Simulation summary

| crystal | space group | system | theory | remark | magnetic moment [μB/atom] | expt. |
|---|---|---|---|---|---|---|
| FeCo4Al5 | P4/mmm | - | DFT-PBEsol | - | 0.03 | - |
| PtNi | Pmmn | - | PBEsol+SOC | - | 0.48 | Ni0.5Pt0.5 (alloy, Fm-3m): saturation moment per atom = 0.22 μB (average moment per atom) |
| Mn2CoZn | F-43m | - | PBEsol+SOC | not the ground state | 1.75 | - |
| Pt2CoAl2 | I4/mmm | - | optB86b-vdW | - | 0.33 | - |
| Ta6VFe | Pmmm | - | DFT-r2SCAN | - | 0.10 | - |
| La2CoRu2Ni | C2/m | using the La2IrRu2Ni cell parameters | optPBE-vdW | - | 0.18 | - |
| KRuF6 | R-3 | - | SOGGA | - | 0.38 | - |
| VFe | Imma | - | DFT (LDA) | - | 0.00 | VFe (Pm-3m): saturation moment per atom = 0.41 μB (saturation magnetisation) |
| Cu2MnGeS4 | I-42m | +2% equibiaxial strain in (001), other strain components zero | DFT-PBEsol | - | 0.62 | - |
| MnPd5As | P4/mmm | - | DFT-PBEsol | not the ground state | 0.00 | - |
| TlFeF6 | R-3 | - | DFT-r2SCAN | - | 0.62 | - |
| Mg2RuFeO6 | R3 | ordered R3 structure with 23% unlike-atom pairs | MGGAC | doubtful | 0.80 | - |
| ZnCrO2 | Cmmm | - | AM05 | - | 0.00 | - |
| Co2Al3 | I4/mmm | - | DFT-PBEsol | - | 0.20 | - |
| Fe3As2O8 | P-1 | +2% equibiaxial strain in (001), other strain components zero | DFT-PBEsol | - | 0.92 | - |
| CoPt7 | Fm-3m | FM state | PBEsol+SOC | doubtful | 0.46 | - |
| Sn2MnReO6 | Fm-3m | using the Pb2MnReO6 cell parameters | DFT-PBEsol | doubtful | 0.21 | - |
| FePd3Au | Cmcm | using the FePd3Cu cell parameters | DFT-HSE06 | - | 0.89 | - |
| Nb3CrN4 | R-3m | using the Hf3CrN4 cell parameters | DFT-r2SCAN | doubtful | 0.35 | - |
| MnIr3 | Pm-3m | - | DFT-r2SCAN | - | 0.58 | - |
| Hf5TaVC3 | P3m1 | - | DFT-r2SCAN | - | 0.18 | - |
| MnFe3Al2 | Cmmm | at 4 GPa | vdW-DF2 | - | 0.24 | - |
| RhCo6Pd | P-6m2 | - | LAK | - | 1.55 | - |
| Sc4IrCoAu2 | R-3m | - | DFT-r2SCAN | - | 0.10 | - |